Simulation summary

HgSnBi2 intermetallic [Fm-3m], (110) face, 8.1 Å slab by PBEsol (remark: doubtful) => electronic DOS in a window of about ±0.2 eV centered on the Fermi energy 0.559 states/eV per atom
vanadium aluminum carbide (V2AlC) [R3m], (11-20) face, 5.8 Å slab by HSE06 => calculated band-gap energy 0.00 eV [expt.: bulk V2AlC (MAX phase, P63/mmc): band gap 0 eV (a metal, no gap)]
L10 CoPt by OFR2 => net magnetization 1.12 Bohr magnetons per atom [expt.: net moment 1.2 μB/atom]
Si3As4 [P-43m], neutral As vacancy, 28-atom cell, As-rich by r2SCAN => E_f 2.51 eV
ytterbium boride (YbB6) [Pm-3m], (110) face, 11.6 Å slab by N12 => vacuum work function 4.85 eV [expt.: YbB6 (Pm-3m): work function 3.13 eV (thermionic)]
tantalum niobium tungsten carbide (TaNbW2C3) [R3m], neutral antisite W on the Nb sublattice (W_Nb), supercell of 28 atoms by PBEsol+DMFT => largest paramagnetic-state d-shell local moment at long times 0.117 μ_B, maximum instantaneous local moment of a d shell 1.687 μ_B
indium nickel oxide (InNiO3) [R3c] by PBEsol+U => net magnetization 0.20 Bohr magnetons per atom
SrMg2SnSi [I4mm], (100) surface, 9.2 Å film by r2SCAN+D3(BJ)-ATM+SOC => electronic DOS in a window of about ±0.2 eV centered on the Fermi energy 0.383 states/eV per atom
Nb4Au [C2/m], (001) surface, 5.4 Å film by PET-OMat-S (machine-learned potential) => surface energy σ 1.84 J m-2
MgLaCu2 intermetallic, film with its surfaces parallel to the (10-10) planes, roughly 8 Å in thickness, outermost Cu sites occupied by Ag by HSE06 => calculated band-gap energy 0.00 eV
hafnium manganese indium sulfide (HfMnInS3) [Cmcm], neutral vacant In site (Va_In), supercell size: 36 atoms, reference: pure elements by MACE-MPA-0 (machine-learned potential) (remark: not the ground state) => E_f -0.02 eV
Fr2LaAgBr6 [Fm-3m], Cl substituting for Br, 1 in 18 by r2SCAN => energy of substitution -0.34 eV
RhPd, (0001) film, about 9 Å thick ({0001} on the underlying hexagonal axes), with Li for the outermost Pd by PBEsol => calculated band-gap energy 0.00 eV
tungsten titanium molybdenum telluride (WTiMo2Te8) [P-6m2] by rVV10 => electronic DOS in a window of about ±0.4 eV centered on the Fermi energy 0.314 states/eV per atom
VO2(R), O-site Si (Si_O), 6.25% Si doping by PBEsol (remark: doubtful: the cell's symmetry or starting geometry may have kept it from a lower structure) => unit cell dimension a 4.605 angstrom, unit cell dimension c 2.847 angstrom, average bond length at the dopant site (3 nearest neighbors) 2.425 angstrom, relative variation of the volume per atom 4.416 %
CdZn4S3Te2 [Imm2], (100) face, 8.1 Å slab by optPBE-vdW => ionization potential (IP) 5.46 eV
Hf4Fe intermetallic [I4/m], (100) face, 11.5 Å slab by PBEsol+DMFT => largest paramagnetic-state d-shell local moment at long times 0.383 μ_B, maximum instantaneous local moment of a d shell 1.733 μ_B, m*/m_band 1.122
WPt3Ni intermetallic [C2/c] by r2SCAN => electronic DOS in a window of about ±0.2 eV centered on the Fermi energy 0.791 states/eV per atom
indium aluminum oxide (InAlO3) [R3], neutral vacant In site (Va_In) (3-fold site), supercell of 40 atoms by r2SCAN => net spin magnetic moment per cell 3 μ_B, largest atomic spin magnetic moment 0.629 μ_B
Hf3Ti2S2Se8 [C2/m] by r2SCANh => calculated widest band gap in the vicinity of the Fermi level 0.710 eV, calculated electronic gap between occupied and empty levels 0.710 eV
copper zinc tin sulfide (Cu2ZnSnS4) [I-4], Zn-site Se (Se_Zn), substituted fraction x = 1/4 by PBEsol0 (remark: doubtful: the cell isn't fully relaxed) => calculated widest band gap in the vicinity of the Fermi level 2.079 eV, calculated electronic gap between occupied and empty levels 2.079 eV
Nb4Ir4Ga2BiSb [I-4] by r2SCAN => directionally averaged hole effective mass (harmonic mean) 0.459 m0, mixing enthalpy with respect to I-42d Nb2Ir2GaBi and I-42d Nb2Ir2GaSb 1.620 meV/atom
Ti8CN4 [R-3m], neutral N vacancy (site 1 of 2), 26-atom cell by r2SCAN => electronic DOS in a window of about ±0.4 eV centered on the Fermi energy 0.616 states/eV per atom
zirconium aluminum gallium nitride (Zr6AlGa2N3) [C2/m] by PET-OMat-S (machine-learned potential) => bulk modulus 126 GPa
Ca2LaFeO6 [R-3], neutral H interstitial, 40-atom cell, from the pure elements by r2SCAN (remark: not the ground state) => E_f -0.80 eV
HfPt2S3Se3 [Cm] by rVV10 => cell volume per atom 22.1 Å^3/atom
cobalt vanadium oxide (Co2V2O7) [C2/m] by r2SCAN+rVV10 => largest atomic spin magnetic moment 2.632 μ_B
YPd5Al [P4/mmm] by HSE12s => electronic DOS in a window of about ±0.4 eV centered on the Fermi energy 0.232 states/eV per atom
Pd2Ag5 intermetallic [C2/c], (001) face, 11.0 Å slab by PBEsol => surface energy σ 1.46 J m-2
GeO2 [C2/m] by PBEsol => E_form -1.71 eV/atom [expt.: GeO2 (phase not stated): formation enthalpy -2.004 eV/atom (298 K)]
Ca2Sc2Sb2P [I4/mmm] by PBEsol => electronic DOS in a window of about ±0.4 eV centered on the Fermi energy 0.667 states/eV per atom
Sn2Ge3C [Cm], neutral vacant C site (Va_C), supercell of 30 atoms by r2SCAN => mean outward relaxation of the nearest neighbours around the defect -0.080 angstrom, maximum atomic displacement in the host lattice 0.697 angstrom